Compound & Symmetry & Case & Functional & Result & experiment \\
\hline
V$_{10}$Ru & No. 12 & - & PBEsol & average volume per atom 13 Å³/atom & - \\
orthorhombic MgWMn2B4 & Pmmm & - & r²SCAN & formation enthalpy -0.2 eV atom⁻¹ & - \\
Ti$_3$PtS$_8$ & No. 166 & +4.5% biaxial strain in the (0001) plane & HSE06+D3 & average volume per atom 21 Å³/atom & - \\
K$_2$CdGeSe$_3$S & No. 3 & - & HSE06 & theoretical band-gap energy 3.0 eV & - \\
VSi$_2$ & No. 139 & - & HSE06 & average volume per atom 12 Å³/atom & VSi2 (P6422): volume = 12.82 Å³/atom (diffraction) \\
CaB2O4 & I4/m & - & HSE06+BSE & lowest direct exciton binding energy 0.968 eV; E$_{opt}$ (first bright exciton) 6.348 eV; real part of the complex refractive index at 589 nm with excitonic effects 1.729 & - \\
SrGdF$_5$ & No. 123 & - & DSH & magnetic moment per atom 1.0 μB per atom & - \\
K$_2$Te$_5$ & No. 12 & - & HLE17 & electron effective mass 0.20 m0 & - \\
Sc$_3$RhCo$_2$ & No. 123 & - & PBEsol+DMFT & long-time d-shell moment in the paramagnet (maximum over sites) 0.223 Bohr magnetons; largest instantaneous d-shell magnetic moment 1.414 Bohr magnetons; quasiparticle mass renormalisation 1.423 & - \\
Li$_3$AgI$_4$ & No. 7 & - & PBEsol+D3(BJ) & reciprocal of the direction-averaged inverse hole effective mass 0.942 m0 & - \\
ordered Sc$_{0.25}$Ga$_{0.25}$Al$_{0.5}$N & No. 65 & at 6 GPa & r2SCAN50 & theoretical minimum direct band gap 6.661 eV & - \\
pyrochlore Gd$_2$Sn$_2$O$_7$ & - & +5.4% shear strain between [110] and [001] & HSE06 & theoretical band-gap energy 4.4 eV & unstrained Gd2Sn2O7 (Fd-3m): band gap = 4.9 eV (experimental value quoted from Pei et al.) \\